Calculated properties

NbB2 in P6/mmm by PBEsol on rescaled r2SCAN geometries -> ΔHf -0.8 eV atom⁻¹ [experiment: formation enthalpy = -255.9 kJ/mol (298 K, fluorine bomb calorimetry)]